Computed values

| Compound | Symmetry | System | Theory | Remark | Result | experiment |
|---|---|---|---|---|---|---|
| TiRh₄Al₅ | P4/mmm | - | mTASK | - | density of states within about 0.2 eV of the Fermi level 0.275 states/eV per atom | - |
| C₂H₄P₄ | Cc | at 1.5 GPa | rVV10 | without LO-TO splitting | highest zone-center phonon frequency 3014 cm-1 | - |
| AgCu | P2₁/m | +0.75% uniaxial strain along [001] | DFT-r2SCAN | - | volume 14.5 Å³/atom | - |
| moganite (silica) | C2/c | +1.5% uniaxial strain along [100] | DD-r2SCANH | - | calculated band gap 10.32 eV | unstrained SiO2 (phase not stated): band gap 8.8 eV (approximate value) |
| CaLaPt₂Ni₆B₂ | P6/mmm | +1% biaxial strain in the (0001) plane | PET-OMat-S (machine-learned potential) | - | volume 13.9 Å³/atom | - |
| Mg₂TiGeO₆ | C2/m | - | DFT-HSE06 | - | mean distance from the Ti site to its 6 nearest neighbours 1.955 Å | - |
| Li₂InBiBr₆ | R3̄ | - | DFT-HSE06 | - | calculated smallest direct gap 2.890 eV | - |
| Fe3PtPdNi7 | Fmmm | - | DFT-r2SCAN | - | density of states within about 0.4 eV of the Fermi level 0.632 states/eV per atom; spin polarisation near the Fermi level -57.00 %; largest spin moment on one atom 3.342 μB | - |
| TaRu | P4/mmm | +1% biaxial strain in the (100) plane | DFT-r2SCAN | - | volume 16.0 Å³/atom | unstrained TaRu (P4/mmm): volume 15.37 Å³/atom (diffraction) |
| MgGa | C2/m | +1.6% uniaxial strain along [001], other dimensions held | DFT (LDA) | - | density of states within about 0.2 eV of the Fermi level 0.392 states/eV per atom; mean Fermi velocity 10.41 10⁵ m/s | - |
| hcp titanium | - | - | DFT-r2SCAN | - | density 4.592 g/cm³; mean distance to the nearest neighbour 2.871 Å; lattice constant a 2.937 Å; lattice constant c 4.635 Å; mean distance from the Ti site to its 12 nearest neighbours 2.904 Å | density 4.51 g/cm³ (hex), a = 2.95 Å (α, 298 K) |
| SrAg₂Sn₂ | P4/nmm | - | DFT (LDA) | - | volume 23.8 Å³/atom | SrAg2Sn2 (I4/mmm): volume 25.58 Å³/atom (diffraction) |
| SbAsTe₃ | Pm | Pm order with 67% unlike pairs | DFT (LDA) | doubtful: it includes the strain energy of another functional's geometry | energy relative to the P21/m order 7.768 meV/atom | - |
| ordered Rb₀.₅Na₂.₅As | Immm | +1% biaxial strain in the (010) plane, other dimensions held | DFT-r2SCAN | - | calculated smallest direct gap 0.214 eV | - |
| ZrMo₃S₅Te₃ | P3m1 | - | HSE06+D3(BJ) | - | calculated band gap 0.00 eV | - |
| CoZn | Pmmn | - | SCAN+rVV10 | doubtful: it relaxed to a cell whose proportions differ from the given one's by over 8% | volume 12.0 Å³/atom | - |